First-principles data

Crystal; Symmetry; System; Theory; Remark; Volume per atom [Å³/atom]; expt.
Sc2PtAgAl4; #38; -; DFT-PBEsol; -; 17.3; -
Tl3AsS3; R3m; -1.6% biaxial strain in the (0001) plane; DFT (LDA); -; 23.9; unstrained Tl3AsS3 (R3m): volume 26.41 Å³/atom (diffraction)
cubic BaPbO3; #221; -; OFR2; -; 15.8; BaPbO3 (C2/m): volume 15.47 Å³/atom (diffraction)
Pd6Si; P4/mmm; at 4 GPa; GFN1-xTB (tight binding); -; 15.6; -
CsHgNO3Cl2; #194; (10-10) plane strained biaxially by +1%; DFT-r2SCAN; -; 22.0; -
Pb5Sn2Te7; #71; -; DFT-r2SCAN; -; 34.2; -
MoRh3Al2; #123; uniaxially strained by +1.5% along [001]; DFT-PBEsol; -; 13.6; -
In5Al2N3P4; #160; -; PET-OMAD-S (machine-learned potential); -; 19.5; -
Sc6O3N2; C2/m; -; DFT-r2SCAN; -; 12.3; -
NiGe; #198; uniaxially strained by -1% along [111]; DFT-r2SCAN; -; 12.7; unstrained NiGe (Pnma): volume 13.40 Å³/atom (diffraction)
Zr3NbTi2Ge4; Amm2; -0.8% biaxial strain in the (100) plane; DFT-PBEsol; -; 17.3; -
Ca5Ir3S12; #189; uniaxially strained by +1.6% along [1-100]; DFT-HSE06; -; 20.2; -
HfFeBC; #129; -; DFT-PBEsol; not the ground state; 10.3; -
Sc5In3; #12; -; MACE-MPA-0 (machine-learned potential); doubtful; 24.0; -
NaCl-type CdS; -; at p = 5 GPa; r2SCAN+SOC; -; 19.3; CdS (F-43m) at ambient pressure: volume 24.81 Å³/atom (diffraction)
KAlTe2; #84; (001) plane strained biaxially by -3%; DFT-r2SCAN; -; 46.0; -